crystal	symmetry	system	functional	remark	result	measured
trigonal Si7Ge9	P3m1	uniaxially strained by +2.4% along [0001]	PET-OMat-S (machine-learned potential)	-	volume 23 Å³/atom	-
tetragonal InAl4N5	I-4	-	GGA-PBEsol	-	calculated smallest direct gap 2.775 eV	Al0.8In0.2N (alloy, P63mc): band gap = 4.24 eV (film, along c, 300 K, spectroscopic ellipsometry)
orthorhombic InGa2AlSb2As2	Amm2	-	r²SCAN-L	-	volume 27 Å³/atom	-
hexagonal ZrRu6P4	P-6m2	-	PET-OMAD-S (machine-learned potential)	-	formation energy -0.8 eV/atom	-
Ca2H2BrI	P4mm	-	DFT-LDA	without LO-TO splitting	highest zone-center phonon 990 cm-1	-
MgSc2Ti	P4/mmm	-	GGA-PBEsol	-	elastic constant C13 49.77 GPa; elastic constant C33 84.68 GPa; elastic constant C44 58.11 GPa; Poisson's ratio (Hill average) 0.262; longitudinal speed of sound in a polycrystal 5.823 km/s; transverse speed of sound in a polycrystal 3.308 km/s	-
AlSb	-	at 2 gigapascals	PBEsol+D3(BJ)	-	calculated band gap 1.0 eV	AlSb (cubic, F-43m) at ambient pressure: band gap = 1.62 eV (298 K)
trigonal Ca4B2O6BrCl	P3m1	-	r²SCAN+D3(BJ)-ATM	without LO-TO splitting	highest zone-center phonon 1290 cm-1	-
monoclinic InGaAl2P4	Cm	(001) plane strained biaxially by -4.5%	PBE0	-	calculated band gap 2.3 eV	-
monoclinic Ge5Si3	Cm	(010) plane strained biaxially by +1%	GGA-PBEsol	-	energy relative to the unstrained cell 2.377 meV/atom; mean in-plane stress, positive in tension 1.739 GPa	-
trigonal CsAgSnCl6	P312	+6.75% shear deformation between [11-20] and [1-100]	evGW0@r²SCAN	-	calculated smallest direct gap 4.959 eV	-
monoclinic BiSeBr	P2_1/m	+3.38% shear deformation between [010] and [100]	PBEsol+D3(BJ)	-	energy relative to the unstrained cell 1.108 meV/atom; shear stress 0.359 GPa	-
hexagonal Sr2AgAu3Al6	P-6m2	-	GGA-PBEsol	-	longitudinal speed of sound in a polycrystal 4.479 km/s; transverse speed of sound in a polycrystal 2.513 km/s; elastic Debye temperature 308.7 K	-
monoclinic KNaZnO2	C2/c	-	vdW-DF3-opt1	-	volume 15 Å³/atom	KNaZnO2 (P21/c): volume = 15.13 Å³/atom (diffraction)
tetragonal CuAuGa2S4	I-4	-	r²SCAN+rVV10	-	electron effective mass 0.13 m_e	-
rhombohedral FeAuF6	R-3	(10-10) plane strained biaxially by +0.8%	r²SCAN+rVV10	-	largest spin moment on one atom 4.004 μB; energy relative to the unstrained cell 0.359 meV/atom; mean in-plane stress, positive in tension 0.539 GPa	-
tetragonal CdMgPt2Al	I-4m2	-	optPBE-vdW	-	volume 19 Å³/atom	-
rhombohedral YInS2	R-3m	-	GGA-PBEsol	-	elastic constant C13 30.87 GPa; elastic constant C33 93.13 GPa; elastic constant C44 26.72 GPa; Poisson's ratio (Hill average) 0.260; longitudinal speed of sound in a polycrystal 4.320 km/s; transverse speed of sound in a polycrystal 2.460 km/s	-
monoclinic AlTaO4	P2/c	cell parameters taken from AlVO4	HSE06 hybrid DFT	-	calculated smallest direct gap 5.609 eV	-
Na2TlPO4	Imm2	-	r2SCAN meta-GGA	-	density 4.848 g/cm³; mean distance to the nearest neighbour 1.825 Å; lattice constant a 5.391 Å; lattice constant b 7.753 Å; lattice constant c 5.660 Å; mean distance from the Na site to its 7 nearest neighbours 2.717 Å	-
rhombohedral ZnHfO3	R3c	-	SevenNet-l3i5 (machine-learned potential)	-	volume 12 Å³/atom	-
tetragonal CaZnSi2N4	I-4	-	r²SCAN+D4	without LO-TO splitting	highest zone-center phonon 918 cm-1	-
hexagonal CsYS2	P6_3/mmc	-	HSE06 hybrid DFT	-	calculated smallest direct gap 3.820 eV	-
hexagonal CuZn2Al6	P-62m	-	MACE-MPA-0 (machine-learned potential)	without LO-TO splitting	highest zone-center phonon 274 cm-1	-